Experimentally, Bi2S3 (Pnma) has a volume of 25.36 Å³/atom (diffraction). When orthorhombic Bi2S3 is calculated with rVV10, the volume is 26.0 Å³/atom.
When orthorhombic K2PdPt2Te4 (space group Fmmm, no. 69) is calculated with sX-LDA (remark: doubtful: it includes the strain energy of another functional's geometry), the energy of mixing from K2Pt3Te4 and K2Pd3Te4 in the Fmmm structure is 3.272 meV/atom.
When InGa5N6 (space group P3m1) is calculated with PBEsol+D3(BJ), the computed smallest direct gap is 0.764 eV.
When SnPb3S3Se (space group Cm) is calculated with GGA-PBEsol, the formation energy is -0.53 eV/atom.
We ran r²SCAN on cubic Cs6OTe2 (space group Fm-3m, no. 225) and found that its formation energy is -1.26 eV/atom.
We ran r²SCAN on triclinic Cs2Sb2STe2Se (space group P1, no. 1) and found that its volume is 43.4 Å³/atom.
We ran r²SCAN on Ti3Ta3Al2C4 (space group P3m1) and found that its volume is 12.9 Å³/atom.
When InGa4P4Sb (space group R3m) (+6.75% shear strain between [11-20] and [1-100]) is calculated with LDA, the computed band gap is 0.00 eV.
We ran HSE06 on orthorhombic K3F2Br (space group Immm, no. 71) and found that its volume is 25.9 Å³/atom.
When monoclinic In2Ga4AsP3Sb2 (space group C2, no. 5) is calculated with HSE06, the computed smallest direct gap is 0.712 eV and the hole mass (harmonic mean over directions) is 0.134 m_e.
We ran LDA on tetragonal Cu2HgSnTe4 (space group I-42m, no. 121) (+1.5% biaxial strain parallel to (001)) and found that its energy relative to the unstrained cell is 2.205 meV/atom and its mean in-plane stress, positive in tension is 0.861 GPa.
We ran r2SCAN+D3(BJ)-ATM on CsAcS2 (space group R-3m) and found that its mean electronic relative permittivity is 4.153, its long-wavelength refractive index (mean over directions) is 2.038 and its birefringence (extraordinary less ordinary index) is -0.137.
When cubic MgTiAuCu (space group F-43m, no. 216) is calculated with rVV10, the bulk modulus is 109 GPa.
We ran r²SCAN on trigonal BaScCu2Si2 (space group P-3m1, no. 164) and found that its formation energy is -0.55 eV/atom.
We ran GGA-PBEsol on rhombohedral CaBi2HfO6 (space group R3, no. 146) (-3.6% biaxial strain parallel to (0001)) and found that its mean in-plane stress, positive in tension is -8.684 GPa.
We ran GGA-PBEsol on VCo (space group P2/m) and found that its computed band gap is 0.00 eV.